Computed values

According to r²SCAN+rVV10, Zr3Si4C3Ge4 (R3m) has an E_f of 0.16 eV atom⁻¹.
According to GGA-PBE, bcc cobalt metal has a cell volume per atom of 11.1 Å³/atom. As measured, Co (Fm-3m) has a volume of 11.13 Å³/atom (291 K, diffraction).
At the WC level, HfZrO4 (P-4m2) shows a cell volume per atom of 11.0 Å³/atom.
At the GW (G0W0 from PBE) level, BaO (P4/nmm) shows a calculated E_gap of 3.90 eV. Measurements on BaO (rocksalt, Fm-3m) find a band gap of 4.0 eV.
At the r²SCAN level, ordered Hf0.25Zr0.25Ti0.5Si2 (Amm2) shows a calculated E_gap of 0.00 eV.
At the GGA-PBE level, CuPt-ordered Ga0.5Al0.5As (R3m) (remark: doubtful: it includes the strain energy of another functional's geometry) shows an E_f of -0.22 eV atom⁻¹.
At the GGA-PBEsol level, ThCoSn4 (Cmcm) (remark: doubtful: it relaxed to a cell whose proportions differ from the given one's by over 8%) shows a cell volume per atom of 22.5 Å³/atom.
According to DFT-LDA, a sheet of lead dibromide has an ionization potential (IP) of 7.03 eV.
At the GGA-PBEsol level, Sc2In2GaN5 (R3m) (+1% uniaxial strain along [0001]) shows a lattice parameter a of 3.181 Å, a c-axis length of 39.09 Å, a ρ of 6.678 g/cm^3, a mean nearest-neighbor separation of 2.235 Å, a shortest bond length from In to its first coordination sphere of 2.296 Å and a maximum first-shell In–neighbour separation r_max of 2.321 Å.
At the GGA-PBEsol level, Pt3CdO6 (Cmmm) (remark: doubtful: the gap is so narrow that the bands may be inverted) shows a hole effective mass (harmonic mean over directions) of 0.972 m_0.
According to MACE-MPA-0 (machine-learned potential), PbRuO3 (Pm-3m) has an E_f of -1.04 eV atom⁻¹.
At the DFT-LDA level, Sc2In2Al3N7 (R3m) ((0001) in-plane biaxial strain of -2%) shows a calculated E_gap of 0.58 eV.
According to SevenNet-0 (machine-learned potential), GeHfO3 (Amm2) has an E_f of -2.47 eV atom⁻¹.
At the GGA-PBE level, rock-salt tin(II) selenide (Fm-3m) shows a bulk modulus B of 49 GPa. As measured, SnSe (GeS-type orthorhombic (Phase I), Pnma) has a bulk modulus of 39.8 GPa (powder, 300 K, EOS fit to synchrotron XRD P-V data).
According to DFT-LDA, ordered AlTe0.25Se0.25S0.5 (P3m1) ((0001) in-plane biaxial strain of +1.5%) has a lowest Γ-point phonon frequency excluding acoustic modes (imaginary reported as negative) of 25.51 cm⁻¹.
According to GGA-PBEsol, TaWS2Se2 (P-6m2) (remark: doubtful: it includes the strain energy of another functional's geometry) has an E_f of -0.84 eV atom⁻¹.